{"compound": "SrTiF6", "space_group": "Fm-3m, cubic", "system": "cell parameters taken from SrGeF6", "method": "M08-HX", "theoretical minimum direct band gap [eV]": 11.38}
{"compound": "InAlPAs", "space_group": "R3m, rhombohedral", "system": "+2% isotropic strain within the (0001) plane", "method": "GLLB-SC", "theoretical minimum direct band gap [eV]": 1.958}
{"compound": "Pb7S5Se2", "space_group": "R-3m, rhombohedral", "method": "r²SCAN", "theoretical minimum direct band gap [eV]": 0.669}
{"compound": "Sn2Ge4SeTe5", "space_group": "P3m1, trigonal", "method": "GGA-PBEsol", "theoretical minimum direct band gap [eV]": 0.377}
{"compound": "Y2CN2O2", "space_group": "P63/mmc, hexagonal", "method": "HSE", "theoretical minimum direct band gap [eV]": 5.215}
{"compound": "Ca8N2P2TeSe", "space_group": "Amm2, orthorhombic", "method": "r2SCAN0", "theoretical minimum direct band gap [eV]": 2.807}
{"compound": "BaMg5P4", "space_group": "P-3m1, trigonal", "system": "under uniaxial strain of +2.25% in the [1-100] direction, other dimensions fixed", "method": "DD-r2SCANH", "theoretical minimum direct band gap [eV]": 2.490}
{"compound": "Ca2AlBiO6", "space_group": "I4/m, tetragonal", "method": "HSE", "theoretical minimum direct band gap [eV]": 3.126}
{"compound": "RbAuICl", "space_group": "R3m", "method": "HSE", "theoretical minimum direct band gap [eV]": 4.642}
{"compound": "ScAg3As2O8", "space_group": "C2/m, monoclinic", "system": "under 2 GPa pressure", "method": "vdW-DF-C09", "theoretical minimum direct band gap [eV]": 1.272}
{"compound": "NaHgSbO4", "space_group": "I-4, tetragonal", "method": "HSE12s", "remark": "doubtful: it relaxed to a cell whose proportions differ from the given one's by over 8%", "theoretical minimum direct band gap [eV]": 3.112, "hole effective mass m_h* harmonically averaged over directions [m0]": 2.427, "elastic constant C11 [GPa]": 50.52, "elastic constant C12 [GPa]": 44.89, "elastic constant C13 [GPa]": 35.31, "elastic constant C33 [GPa]": 35.25}
{"compound": "Rb2ZrF6", "space_group": "Fm-3m, cubic", "method": "AM05", "theoretical minimum direct band gap [eV]": 7.208}
{"compound": "Cd3Zn3S5Se", "space_group": "P3m1, trigonal", "system": "cell parameters taken from Mg3Zn3S5Se", "method": "HSE", "theoretical minimum direct band gap [eV]": 2.488}
{"compound": "K2PtS2", "space_group": "Cmc21, orthorhombic", "system": "under 1 GPa pressure", "method": "r²SCAN", "theoretical minimum direct band gap [eV]": 2.030}
{"compound": "Ge7SSe5Te", "space_group": "R3m, rhombohedral", "method": "HSE", "theoretical minimum direct band gap [eV]": 0.503}
{"compound": "CaF2", "space_group": "Fm-3m, cubic", "system": "-0.75% axial strain in the [111] direction", "lab value": "unstrained CaF2 (Fm-3m): smallest direct gap 12.1 eV (far-UV reflectance)", "method": "HSE12s", "theoretical minimum direct band gap [eV]": 10.22}
{"compound": "Mg2Pb3S3Se2", "space_group": "R-3m, rhombohedral", "method": "rSCAN", "theoretical minimum direct band gap [eV]": 1.242}
{"compound": "CaYLiS3", "space_group": "C2/m, monoclinic", "method": "HSE", "theoretical minimum direct band gap [eV]": 2.694}
{"compound": "ordered Sc0.75Al0.25N", "space_group": "Pm-3m, cubic", "system": "under 15 GPa pressure", "method": "GW (G₀W₀@HSE06)", "theoretical minimum direct band gap [eV]": 1.627}
{"compound": "Cd6Se4TeS", "space_group": "Cm, monoclinic", "system": "cell parameters taken from Hg6Se4TeS", "method": "HSE", "theoretical minimum direct band gap [eV]": 1.164}
{"compound": "tetragonal CHN", "space_group": "I4mm", "system": "at 1.5 GPa", "method": "r2SCAN+D3(BJ)", "theoretical minimum direct band gap [eV]": 6.768}
{"compound": "RhAsSe", "space_group": "P213, cubic", "system": "+1.5% (111) biaxial strain, out-of-plane dimension fixed", "method": "MN12-SX", "theoretical minimum direct band gap [eV]": 2.198}
{"compound": "CsSrInBr6", "space_group": "P312, trigonal", "system": "cell parameters taken from CsSrInCl6", "method": "PBEsol+D3(BJ)", "theoretical minimum direct band gap [eV]": 2.922}
{"compound": "Li2Al2Se3Te", "space_group": "C2, monoclinic", "method": "SCAN", "theoretical minimum direct band gap [eV]": 3.107}
{"compound": "PbCd2Hg2Se5", "space_group": "I-4m2", "method": "r²SCAN", "theoretical minimum direct band gap [eV]": 0.535}
{"compound": "CsKLi2Se2", "space_group": "P4mm, tetragonal", "method": "DFT-LDA", "theoretical minimum direct band gap [eV]": 2.456}
{"compound": "NaPt2S3", "space_group": "R-3m, rhombohedral", "system": "cell parameters taken from NaPt2Se3", "method": "GW (G₀W₀@HSE06)", "theoretical minimum direct band gap [eV]": 2.275}
{"compound": "Mg3SSe2", "space_group": "Immm, orthorhombic", "method": "HSE", "theoretical minimum direct band gap [eV]": 2.906}
{"compound": "ordered In0.5Ga0.5P", "space_group": "P3m1, trigonal", "system": "-1.5% axial strain in the [1-100] direction", "lab value": "unstrained In0.5Ga0.5P (alloy, F-43m): band gap 1.9 eV (295 K)", "method": "HSE", "theoretical minimum direct band gap [eV]": 1.465}
{"compound": "Pb2AlTaO6", "space_group": "Fm-3m, cubic", "method": "HSE", "theoretical minimum direct band gap [eV]": 3.757, "hole effective mass m_h* harmonically averaged over directions [m0]": 0.435}
{"compound": "Al5PAs2Sb2", "space_group": "R3m, rhombohedral", "method": "HISS", "theoretical minimum direct band gap [eV]": 1.655}
{"compound": "LuZnAsO", "space_group": "R-3m, rhombohedral", "method": "GGA-PBEsol", "theoretical minimum direct band gap [eV]": 0.384}